formula & symmetry & case & theory & V/N [Å³ per atom] & experiment \\
\hline
rhombohedral BiLiH6 & R-3 & - & GGA-PBEsol & 9.8 & - \\
tetragonal HfTiCN & P4/mmm & under biaxial strain of +1% in the (001) plane & PET-MAD-S 1.6 (machine-learned potential) & 11.2 & - \\
rhombohedral PbMgN2 & R-3m & - & PET-OMat-S+D3(BJ) (machine-learned potential) & 12.4 & - \\
cubic NbPbO3 & Pm-3m & - & GGA-PBEsol & 13.2 & - \\
tetragonal PdFeZrSi2 & I-4m2 & - & PET-OMat-S (machine-learned potential) & 14.8 & - \\
Cu3Au-type Rh3Hf & - & - & GGA-PBE & 15.4 & volume = 14.96 Å³/atom (diffraction) \\
orthorhombic HgCd2S3 & Imm2 & under biaxial strain of -0.75% in the (001) plane & Stillinger-Weber (force field) & 24.7 & - \\
tetragonal MgBaSi & P4/nmm & - & r²SCAN & 28.2 & volume = 27.88 Å³/atom (diffraction) \\
InGa4As5 & R3m & at 4 GPa & GGA-PBEsol & 22.5 & - \\
L12 Cu3Pt & - & under 7.5 GPa & GGA-PBEsol & 11.9 & - \\
rhombohedral PbCd2GeO6 & R3 & - & PET-OMat-S (machine-learned potential) & 12.7 & - \\
Pb5CdTe6 & C2/m & +4.5% uniaxial strain along [010] & LAK & 37.7 & - \\
rhombohedral Bi & - & under biaxial strain of +1.5% in the (0001) plane & GGA-PBEsol & 34.8 & unstrained Bi (R-3m): volume = 35.38 Å³/atom (diffraction) \\
3C-SiC & - & under biaxial strain of -0.5% in the (001) plane & Tersoff (force field) & 10.0 & unstrained SiC (F-43m): volume = 10.35 Å³/atom (diffraction) \\
trigonal VNaS2 & P-3m1 & - & AM05 & 17.7 & VNaS2 (R3m): volume = 16.98 Å³/atom (diffraction) \\
D022 Ni3V & I4/mmm & under 8 GPa & GGA-PBE & 10.8 & Ni3V (I4/mmm) at ambient pressure: volume = 11.31 Å³/atom (diffraction) \\
SrInVO4 & I4mm & - & r²SCAN & 13.1 & - \\
CoIrSi2 & P21 & - & PET-OMat-S (machine-learned potential) & 12.3 & - \\
Mg2Cd2Se3Te & Pmm2 & - & SevenNet-l3i5 (machine-learned potential) & 30.0 & - \\
hcp Rh & P63/mmc & at 1.5 GPa & GFN1-xTB (tight binding) & 14.3 & Rh (Fm-3m) at ambient pressure: volume = 13.75 Å³/atom (diffraction) \\
Mo2Ru2CP3 & P3m1 & - & PET-MAD-S 1.6 (machine-learned potential) & 13.1 & - \\
hexagonal ordered Mo0.5W0.5Te2 & P-6m2 & - & LDA & 24.0 & - \\
hexagonal ZnCdSi & P-6m2 & - & PET-MAD-S 1.6 (machine-learned potential) & 18.8 & - \\
rhombohedral In2Ni3 & R-3m & - & PET-OMAD-S (machine-learned potential) & 14.9 & - \\